Simulation summary

1. BaN2Zr(100) slab in P4/nmm, tetragonal, film thickness 10.3 Å: r²SCAN theoretical lowest direct bandgap 1.650 eV; vs observed: bulk BaN2Zr (P4/nmm): smallest direct gap 1.99 eV (298 K, diffuse reflectance)
2. Hf2NiSi3 in Fmmm, neutral Ni vacancy, 36-atom cell: r2SCAN-L DOS within ~0.4 eV of EF 0.272 states/eV per atom
3. LaMg8, slab cut parallel to the (110) plane, thickness ≈ 14 Å, indexed as {100} in the underlying cubic cell, Ca substituted for the outermost Mg: HSE03+SOC theoretical bandgap energy 0.00 eV
4. Co2Ga3Ti3(10-10) slab in P-62m, hexagonal, film thickness 5.7 Å: LDA vacuum work function 4.32 eV
5. TiZn4Zr5 in P4/mmm, tetragonal: r²SCAN DOS within ~0.4 eV of EF 0.752 states/eV per atom
6. MoNbSe6W in Cm, monoclinic, As atom occupying a Se lattice site (site 3 of 6), sublattice concentration 1/18: rev-vdW-DF2 (remark: doubtful: it includes the strain energy of another functional's geometry) substitutional energy 1.47 eV
7. SnGe10Si in P3m1, neutral Ge-on-Sn antisite, 48-atom cell, from the pure elements: BEEF-vdW (remark: doubtful: it includes the strain energy of another functional's geometry) formation enthalpy -0.53 eV
8. Ir10NiPd in I4/mmm, tetragonal: BEEF-vdW (remark: doubtful: it includes the strain energy of another functional's geometry) mixing energy relative to Ir5Ni and Ir5Pd in the P4/mmm structure 10.89 meV atom⁻¹
9. Al4MnPt3Y2 in C222, orthorhombic, Cd atom occupying an Al lattice site (site 2 of 3), sublattice concentration 1/12: GGA-PBEsol substitutional energy 1.40 eV
10. phi-AgIn2 in I4/mcm, Ti substituting for In, 1 in 16: MS0 DOS within ~0.4 eV of EF 0.414 states/eV per atom, spin polarisation of the electronic states near the Fermi level 6.58 %, net spin magnetisation per cell 1.755 μB, maximum spin magnetic moment on a single atom 1.344 μB
11. hexagonal GaInO3 in P6_3/mmc, hexagonal, Re atom occupying a Ga lattice site, sublattice concentration 1/6: GGA-PBEsol cell parameter a 3.362 Å, c 12.11 Å, average bond length at the dopant site (5 nearest neighbors) 2.017 Å, volume change per atom 1.851 %
12. Nb5Si3 in I4/mcm, tetragonal, Au atom occupying a Nb lattice site (11-fold site), 10% Au-doped: r²SCAN DOS within ~0.4 eV of EF 0.419 states/eV per atom
13. O4Rb4Rh in C2/m, monoclinic: MACE-MPA-0 (machine-learned potential) ΔHf -1.22 eV per atom
14. FeB-type GeZr, Si atom occupying a Ge lattice site, sublattice concentration 1/16: HSEsol DOS within ~0.4 eV of EF 0.233 states/eV per atom
15. Si5Ta4V2 in C2/c, monoclinic, As atom occupying a Si lattice site (next to 3 Si, 5 Ta and 2 V), sublattice concentration 1/20: r2SCAN+SOC (remark: doubtful: it includes the strain energy of another functional's geometry) substitutional energy 0.58 eV
16. YLu2Sc3Pd6 in Immm: PET-OMAD-S (machine-learned potential) incompressibility 105 GPa
17. La3Rh2In3 in P31m, Hg substituting for In, 1 in 9: HSE06 DOS within ~0.4 eV of EF 0.572 states/eV per atom
18. F3K3O3W in R3, rhombohedral, Ba atom occupying a K lattice site (site 2 of 3), sublattice concentration 1/12: LDA net spin magnetisation per cell 0.994 μB, maximum spin magnetic moment on a single atom 0.192 μB
19. MoS3SeW in Pm, monoclinic, 2D slab, 2 layers thick: rev-vdW-DF2 mh* (harmonic average over directions) 1.148 m_0
20. Y3Rh3In2 in P63/mcm: optB88-vdW DOS within ~0.4 eV of EF 0.661 states/eV per atom
21. AlB2-type B2Ti in P6/mmm, hexagonal: vdW-DF DOS within ~0.4 eV of EF 0.149 states/eV per atom
22. Rb2PdI6 in I4/m, (101) surface, 19.0 Å film: LAK ionization potential (IP) 5.77 eV
23. AsB3P2(11-20) slab in P3m1, trigonal, film thickness 6.5 Å: WC E_vac − E_CBM 4.86 eV
24. AcCsS2 in R-3m, rhombohedral, P atom occupying a S lattice site, sublattice concentration 1/14: DD-r2SCANH (remark: doubtful) theoretical largest energy gap near the Fermi level 2.248 eV
25. MnSn2 in I4/mcm, tetragonal: GGA-PBEsol DOS within ~0.4 eV of EF 0.635 states/eV per atom, spin polarisation of the electronic states near the Fermi level -28.08 %, maximum spin magnetic moment on a single atom 2.192 μB; vs observed: ordered moment 2.33 μB (for Mn)
26. Ge2Ni2Yb(100) slab in I4/mmm, tetragonal, film thickness 4.0 Å: PET-OMat-S (machine-learned potential) γ_surf 1.21 J m⁻²
27. HInKSb(11-20) slab in R3m, rhombohedral, film thickness 9.1 Å: GGA-PBEsol E_vac − E_CBM 2.97 eV
28. CGeV2 MAX phase(11-20) slab, film thickness 7.4 Å: GGA-PBEsol vacuum work function 4.17 eV
29. TaIrCo4 in F-43m, neutral Ir vacancy, 24-atom cell: LDA DOS within ~0.4 eV of EF 1.541 states/eV per atom, spin polarisation of the electronic states near the Fermi level -40.75 %, net spin magnetisation per cell 17.03 μB, maximum spin magnetic moment on a single atom 1.089 μB
30. AsGa2Ti6(10-10) slab in P-62m, hexagonal, film thickness 6.0 Å: r²SCAN vacuum work function 4.08 eV
31. Ti2C in I41/amd, Fe substituting for Ti, 1 in 16: MVS DOS within ~0.4 eV of EF 0.506 states/eV per atom, spin polarisation of the electronic states near the Fermi level 9.83 %, net spin magnetisation per cell 4.096 μB, maximum spin magnetic moment on a single atom 2.642 μB
32. Mo3S5Se3Ti in Cm, monoclinic, In atom occupying a Mo lattice site (site 3 of 3), sublattice concentration 1/6: rev-vdW-DF2 DOS within ~0.4 eV of EF 0.339 states/eV per atom